Simulation summary

wurtzite CdSe [P63mc] ((0001) biaxial strain, ε = -1%) was studied in PBE+D3(BJ), where its calculated smallest direct gap equals 0.586 eV. Experimentally, unstrained CdSe (P63mc) has a band gap of 1.7 eV (300 K).

CdAlInSe4 [I-4] was studied in LDA, where its formation energy equals -0.7 eV/atom.

GaYN2 [P-4m2] was studied in LAK, where its lowest optical phonon at the zone centre (negative if imaginary) equals 176.6 cm⁻¹.

K2PtBr4 [P4/mmm] ((001) biaxial strain, ε = +1%) was studied in LDA, where its calculated band gap equals 1.3 eV.

Ti2Cd [I4/mmm] was studied in PBEsol (remark: without LO-TO splitting), where its highest zone-center phonon frequency equals 275 cm-1.

NbRu2Ta [Fm-3m] was studied in PET-OMAD-S (machine-learned potential), where its volume equals 15 Å³/atom.

cubic perovskite LiBaF3 was studied in PET-MAD-S 1.6 (machine-learned potential), where its formation energy equals -3.8 eV/atom.

Within PBE, ScAl2N3 [I-4m2] is found to have a mean electron effective mass of 0.47 m_e.

Within LDA, In4P3As [P-43m] is found to have a formation energy of -0.2 eV/atom.

Li2CaSiO4 [I-42m] was studied in PBEsol, where its bulk modulus equals 98 GPa.

cubic BAs [F-43m] was studied in GFN1-xTB (tight binding), where its volume equals 13 Å³/atom. Experimentally, it has a volume of 13.63 Å³/atom (diffraction).

Within PBEsol, MgGeO3 [R-3c] is found to have a formation energy of -2.1 eV/atom. Measurements on MgGeO3 (phase not stated) find a formation enthalpy of -1208.3 kJ/mol (298 K).

Within PET-MAD-S 1.6 (machine-learned potential), Sr2ZnN2 [I4/mmm] ((001) biaxial strain, ε = +2.25%) is found to have a mean lattice thermal conductivity at 300 K of 4.010 W/(m K), a lattice thermal conductivity across the c axis at 300 K of 3.664 W/(m K), a lattice thermal conductivity along the c axis at 300 K of 4.702 W/(m K) and a mean lattice thermal conductivity at 300 K with a single isotope of each element of 4.073 W/(m K).

Within LDA, B2 RuGa is found to have a density of states within about 0.2 eV of the Fermi level of 0.870 states/eV per atom, a mean Fermi velocity of 4.909 10⁵ m/s, a Drude plasma energy (mean over directions) of 7.693 eV and a resistivity times mean free path, ρλ (mean over directions) of 5.610 10⁻¹⁶ Ω m².

Within r2SCAN, CdZnSe2 [P-4m2] is found to have a volume of 26 Å³/atom.

GaAlO3 [R3m] (+0.5% biaxial strain in the (0001) plane) was studied in rev-vdW-DF2, where its lowest optical phonon at the zone centre (negative if imaginary) equals 119.4 cm⁻¹.

B1 CaTe (at 6 GPa) was studied in r2SCAN+D3(BJ), where its volume equals 28 Å³/atom. Experimentally, CaTe (Fm-3m) at ambient pressure has a volume of 31.93 Å³/atom (diffraction).

HfSiC2 [R3m] was studied in r2SCAN (remark: doubtful), where its mean electron effective mass equals 0.69 m_e.

hexagonal diamond Sn was studied in PBEsol, where its shear modulus (Hill average) equals 22.79 GPa, its Young's modulus (Hill average) equals 57.95 GPa, its elastic constant C11 equals 75.79 GPa, its elastic constant C12 equals 29.25 GPa, its elastic constant C13 equals 20.64 GPa and its elastic constant C33 equals 87.94 GPa. In experiments on Sn (I41/amd), the shear modulus is 20 GPa. In experiments on Sn (tetragonal (white tin), I41/amd), the Young's modulus is 53 GPa.

Within PBEsol, InScN2 [P3m1] is found to have a static dielectric constant of 13.

Within r2SCAN+D3(BJ), Al4SbAs3 [I-42m] (remark: doubtful) is found to have a mean electron effective mass of 0.25 m_e.

Within PBEsol, zinc-blende BeS [F-43m] (at 6 GPa) is found to have an elastic constant C44 of 89.94 GPa, a Poisson's ratio (Hill average) of 0.254, a longitudinal speed of sound in a polycrystal of 9.153 km/s, a transverse speed of sound in a polycrystal of 5.253 km/s and an elastic Debye temperature of 731.7 K.

Within PBEsol, rhombohedral ScCuO2 is found to have a bulk modulus of 149 GPa.

Mo2AsP [P-6m2] was studied in PET-OMAD-S (machine-learned potential), where its formation energy equals -0.5 eV/atom.

Within PBE, PbFCl-type BaFBr is found to have a volume of 26 Å³/atom. In experiments on BaFBr (P4/nmm), the volume is 25.20 Å³/atom (diffraction).

Within TPSS, delafossite CuInO2 [R-3m] is found to have a volume of 14 Å³/atom. As measured, it has a volume of 13.60 Å³/atom (diffraction).

Within PET-OMAD-S (machine-learned potential), cubic ZrC (at 4 GPa) is found to have a volume of 12 Å³/atom. Experimentally, ZrC (Fm-3m) at ambient pressure has a volume of 12.98 Å³/atom (298 K, diffraction).

Within PBEsol, GaAl3N4 [P-4m2] is found to have a shear modulus (Hill average) of 115.6 GPa, a Young's modulus (Hill average) of 290.3 GPa, an elastic constant C11 of 393.2 GPa, an elastic constant C12 of 47.31 GPa and an elastic constant C13 of 155.9 GPa.

Within PBEsol, TaAl [P4/mmm] is found to have a lowest optical phonon at the zone centre (negative if imaginary) of 217.6 cm⁻¹.

cubic BP ((110) biaxial strain, ε = +0.75%) was studied in PBEsol, where its hole mass (harmonic mean over directions) equals 0.279 m_e, its shear modulus (Hill average) equals 160.3 GPa, its Young's modulus (Hill average) equals 361.2 GPa, its energy relative to the unstrained cell equals 1.730 meV/atom and its mean in-plane stress, positive in tension equals 3.221 GPa. Experiment gives unstrained BP (F-43m) a shear modulus of 136 GPa and a Young's modulus of 362 GPa (polycrystal, nanoindentation).

VNb [Pm-3m] was studied in PBEsol, where its density equals 7.819 g/cm³, its mean distance to the nearest neighbour equals 2.707 Å, its lattice constant a equals 3.126 Å and its mean distance from the Nb site to its 8 nearest neighbours equals 2.707 Å.

TiRhNiAl [P4mm] was studied in r2SCAN, where its density of states within about 0.2 eV of the Fermi level equals 0.739 states/eV per atom, its mean Fermi velocity equals 3.313 10⁵ m/s, its Drude plasma energy (mean over directions) equals 4.372 eV, its Drude plasma energy (in the basal plane) equals 3.681 eV, its Drude plasma energy (along c) equals 5.501 eV and its resistivity times mean free path, ρλ (mean over directions) equals 9.993 10⁻¹⁶ Ω m².